Computed values

InPdSb (P4/nmm, No. 129) / PBEsol (remark: without LO-TO splitting) / ω<sub>max</sub>(Γ) 157 1/cm
Ag<sub>2</sub>NaRbSe<sub>2</sub> (P-3m1, No. 164) / PBEsol / mean atomic volume 24.9 A^3/atom
ZrBa<sub>2</sub>Li<sub>2</sub>SeS<sub>4</sub> (C2/m, No. 12) / PET-OMat-S (machine-learned potential) / polycrystalline shear modulus in the Voigt-Reuss-Hill approximation 25.47 GPa / E<sub>Hill</sub> 62.94 GPa / highest Gamma-point phonon wavenumber of the calculated cell 393.3 1/cm / Li<sub>2</sub>Ba<sub>2</sub>ZrS<sub>5</sub>–Li<sub>2</sub>Ba<sub>2</sub>ZrSe<sub>5</sub> mixing energy (C2/m endmembers as reference) 4.126 meV per atom / Poisson's ratio (Hill) 0.235 / polycrystalline longitudinal sound velocity 4.335 km s⁻¹
InAgAu<sub>2</sub>Sb (P3m1, No. 156) / HSE06 (remark: doubtful: it relaxed to a cell whose proportions differ from the given one's by over 8%) / near-Fermi-level density of states (DOS, window half-width ≈ 0.2 eV) 0.304 states/eV per atom
CaMg3 (Fm-3m) / LDA / mean atomic volume 24.3 A^3/atom
Zr2BTe (R-3m) / PET-OMat-S (machine-learned potential) / B<sub>0</sub> 113 GPa
Li4SnSiS6 (Cm) / HISS / mean atomic volume 20.7 A^3/atom
K2O (P42/mnm) / PBEsol+D3(BJ) / theoretical E<sub>g</sub>^dir 0.754 eV
ZnCdMg<sub>2</sub>Se<sub>4</sub> (P-4m2, No. 115), (110) biaxial strain, ε = +1% / HSE06 / theoretical energy band gap 2.60 eV
tetragonal CdCu<sub>2</sub>GeSe<sub>4</sub>, +0.8% uniaxial deformation along [100] / PET-OMat-S+D3(BJ) (machine-learned potential) / E(ε) − E(0) 0.169 meV per atom / uniaxial stress (+ tensile, − compressive) 0.283 GPa
ScO<sub>2</sub> (P-1, No. 2), +3% uniaxial deformation along [001] / MACE-MPA-0 (machine-learned potential) / lowest zone-center optical phonon frequency (negative if imaginary) 65.30 1/cm
L10 PdPt / TPSS / near-Fermi-level density of states (DOS, window half-width ≈ 0.2 eV) 1.825 states/eV per atom / mean Fermi speed 3.356 10⁵ m/s / energy relative to the CuPt-type phase 5.05 meV per atom
TiMoZrTe<sub>6</sub> (R3, No. 146) / BEEF-vdW / net spin moment 0.16 μB/atom
InB3N4 (Cm), +1% biaxial strain in the (001) plane / evGW@r2SCAN / theoretical E<sub>g</sub>^dir 2.072 eV
Pb<sub>2</sub>SSe (I4<sub>1</sub>/amd, No. 141) / DSH / theoretical energy band gap 0.57 eV; vs expt.: PbS0.5Se0.5 (alloy, Fm-3m): band gap 0.33 eV (300 K)
Pb<sub>2</sub>GeSn (P3m1, No. 156) / vdW-DF3-opt1 / near-Fermi-level density of states (DOS, window half-width ≈ 0.2 eV) 0.231 states/eV per atom
Al<sub>2</sub>AsSb (C222, No. 21) / revTPSS / theoretical energy band gap 1.17 eV
orthorhombic V<sub>2</sub>O<sub>5</sub> (Pmmn, No. 59), (100)-plane biaxial strain: +3%, cell clamped out of plane / LDA (remark: doubtful: it relaxed to a cell whose proportions differ from the given one's by over 8%) / E(ε) − E(0) 14.78 meV per atom / average in-plane stress (σ<sub>xx</sub> + σ<sub>yy</sub>)/2 (tensile > 0) 6.154 GPa
TiSe2 (Pbcn), -1.6% biaxial strain in the (001) plane / r²SCAN / d<sub>max</sub> from Ti to its first coordination shell 2.667 Å / strain component in the direction normal to (001) 0.867 %
Al<sub>3</sub>GaSb<sub>3</sub>As (Pmm2, No. 25), (100) biaxial strain, ε = +0.75% / PBE0-1/3 / theoretical energy band gap 2.30 eV
Ge<sub>4</sub>SnSi<sub>2</sub>C (Pm, No. 6) / MACE-MPA-0 (machine-learned potential) (remark: doubtful: it relaxed to a cell whose proportions differ from the given one's by over 8%) / formation energy per atom 0.28 eV/atom
scheelite WCaO<sub>4</sub> / r²SCAN / lattice constant a 5.243 Å / lattice parameter c 11.34 Å / density ρ 6.135 g/cm3 / ⟨d<sub>NN</sub>⟩ 1.897 Å; vs expt.: a = 5.243, c = 11.376 Å (scheelite, single crystal, single-crystal X-ray diffraction), density 6 g/cm³ (scheelite, specific gravity of mineral)
SnSi<sub>3</sub> (P3m1, No. 156), (0001) biaxial strain, ε = -0.75% / B1WC / theoretical E<sub>g</sub>^dir 0.943 eV
Ba<sub>3</sub>SSe<sub>2</sub> (Immm, No. 71) / PBEsol / ε(0) 14.4
CaGeAs2O8 (C2/m) / r²SCAN (remark: doubtful: two programs disagree under PBEsol) / ⟨d<sub>NN</sub>⟩ 1.752 Å
K2TiTeO6 (Fm-3m) / HSE06 / theoretical energy band gap 3.07 eV
stannite ZnCu<sub>2</sub>GeS<sub>4</sub> (I-42m, No. 121), (001) biaxial strain, ε = -0.5% / r²SCAN / mean atomic volume 18.4 A^3/atom
Y6SbAs3Se2 (C2) / LDA / near-Fermi-level density of states (DOS, window half-width ≈ 0.4 eV) 0.306 states/eV per atom
MoNb<sub>3</sub>Ti<sub>4</sub>N<sub>4</sub> (I4mm, No. 107) / PBEsol / near-Fermi-level density of states (DOS, window half-width ≈ 0.4 eV) 0.584 states/eV per atom / polycrystalline shear modulus in the Voigt-Reuss-Hill approximation 81.45 GPa / E<sub>Hill</sub> 218.6 GPa / highest Gamma-point phonon wavenumber of the calculated cell 666.2 1/cm / Poisson's ratio (Hill) 0.342 / polycrystalline longitudinal sound velocity 6.947 km s⁻¹
Pb3Nb2O8 (R-3m) / HSE06 / theoretical energy band gap 4.13 eV; vs expt.: Pb3Nb2O8 (phase not stated): band gap 2.72 eV
RbLiNa2SeS (Imm2) / r²SCAN (remark: without LO-TO splitting) / ω<sub>max</sub>(Γ) 355 1/cm
rock-salt InN (Fm-3m, No. 225), (110) biaxial strain, ε = -2.4% / PBEsol / theoretical E<sub>g</sub>^dir 0.907 eV; vs expt.: unstrained InN (P63mc): band gap 0.7 eV (300 K, direct)